Rb2Hg2PdCl8 (C2/m): calculated and measured properties

### Volume
| source | value | notes |
|---|---|---|
| HSEsol | 27.79 Å³/atom | calculated |
| HSE06 hybrid DFT | 30.47 Å³/atom | calculated |
| r²SCAN+D3(BJ)-ATM | 27.45 Å³/atom | calculated |
| PET-MAD-S 1.6 (machine-learned potential) | 28.24 Å³/atom | calculated |
| r2SCAN meta-GGA | 28.39 Å³/atom | calculated |
| DFT (PBEsol) | 27.59 Å³/atom | calculated |
| mBEEF | 30.61 Å³/atom | calculated |
| PET-OMat-S (machine-learned potential) | 31.58 Å³/atom | calculated |
| r²SCAN+rVV10 | 26.84 Å³/atom | calculated |
| SevenNet-l3i5 (machine-learned potential) | 31.31 Å³/atom | calculated |
| DFT (PBE) | 31.63 Å³/atom | calculated |
| WC | 26.83 Å³/atom | calculated |
| r²SCAN+SOC | 28.44 Å³/atom | calculated |
| expt. | 27.85 Å³/atom | diffraction |